Computed values

hexagonal CdTe by DFT (PBEsol) -> hole conductivity effective mass (directional harmonic mean) 0.167 m_0, G$_{VRH}$ 13.80 GPa, VRH Young's modulus 37.28 GPa, C$_{11}$ 60.61 GPa, C$_{12}$ 34.58 GPa [expt.: CdTe (F-43m): hole mass = 0.72 mₑ (of the heavy hole), shear modulus = 13.9 GPa (polycrystal), Young's modulus = 38.1 GPa (literature aggregate value)]
MgBe4SSe4 (R3m), +3% biaxial strain in the (10-10) plane, other dimensions held by DFT (PBEsol) -> hole conductivity effective mass (directional harmonic mean) 0.568 m_0, strain energy 16.95 meV/atom, mean in-plane stress σ$_{∥}$ (positive = tensile) 4.801 GPa
cadmium hafnium nitride (CdHfN$_{2}$) (No. 141), using the ZnHfN$_{2}$ cell parameters by TM -> hole conductivity effective mass (directional harmonic mean) 0.557 m_0
AuAlGeSe$_{4}$ (No. 82) by TASK -> hole conductivity effective mass (directional harmonic mean) 1.377 m_0